Computed values

We ran PBE+D3(BJ) on Hf4S2Se3Te3 (space group P3m1, #156) and found that its formation energy is -1.22 eV per atom. We ran PBEsol on Zr3Ge3N8 (space group C2) (+0.5% biaxial strain in the (100) plane) and found that its volume is 12.6 Å³ per atom. When InGa2Al2N5 (space group R3m) (+1.5% uniaxial strain along [1-100]) is calculated with PBEsol, the mean transverse strain is -0.375 %. When GaAlBN3 (space group P3m1, #156) (at 6 GPa) is calculated with r2SCAN, the lattice constant a is 2.941 Å, the lattice constant c is 7.242 Å, the density is 4.577 g/cm³, the mean distance to the nearest neighbour is 1.720 Å, the shortest distance from B to its first shell of neighbours is 1.505 Å and the longest distance from B to its first shell of neighbours is 1.505 Å. When strontium aluminum niobate (space group P4/mmm, #123) is calculated with PBE, the volume is 12.3 Å³ per atom. We ran r2SCAN on Hf2SnSiO8 (space group I-4m2, #119) (+2% (100) biaxial strain) and found that its calculated band gap is 3.44 eV. We ran PBEsol on TaRuCN (space group Pmm2, #25) (at 4 GPa) and found that its density of states within about 0.2 eV of the Fermi level is 0.361 states/eV per atom and its mean Fermi velocity is 2.719 10⁵ m/s. When Au2Ag3In5Sn2 (space group Cm, #8) is calculated with r2SCAN, the calculated band gap is 0.00 eV. When SrCaNb2O6 (space group Imm2, #44) is calculated with r2SCAN, the density is 5.333 g/cm³, the mean distance to the nearest neighbour is 2.117 Å, the lattice constant a is 5.656 Å, the lattice constant b is 7.941 Å, the lattice constant c is 5.678 Å and the mean distance from the Nb site to its 6 nearest neighbours is 2.028 Å. When HfMoN2 (space group P-3m1, #164) is calculated with PBE+SOC (remark: doubtful), the density of states within about 0.2 eV of the Fermi level is 0.281 states/eV per atom. We ran PET-OMAD-S (machine-learned potential) on SiO2 (space group P6422) (+1% uniaxial strain along [11-20]) and found that its energy relative to the unstrained cell is 0.513 meV/atom and its uniaxial stress, positive in tension is 1.195 GPa. We ran r2SCAN on pentaniobium trisilicide (space group P6_3/mcm, #193) (-3% (11-20) biaxial strain) (remark: doubtful: the average over energy may be far from the value at the Fermi level itself, and can even change the other way) and found that its density of states within about 0.4 eV of the Fermi level is 0.622 states/eV per atom. We ran r2SCAN on Ag3Al4 (space group Amm2, #38) and found that its density of states within about 0.2 eV of the Fermi level is 0.282 states/eV per atom. When MnP-type nickel monosilicide (under uniaxial strain of -1.2% in the [001] direction) is calculated with GFN1-xTB (tight binding) (remark: doubtful: it relaxed to a cell whose proportions differ from the given one's by over 8%), the volume is 13.9 Å³ per atom. As measured, unstrained NiSi (Pnma) has a volume of 12.15 Å³/atom (diffraction). When Ge2Si (space group P3m1, #156) is calculated with PBE, the volume is 22.7 Å³ per atom. When TaMo3S6Se2 (space group Imm2) (-2% uniaxial strain along [100]) is calculated with AM05 (remark: doubtful), the density of states within about 0.4 eV of the Fermi level is 0.241 states/eV per atom.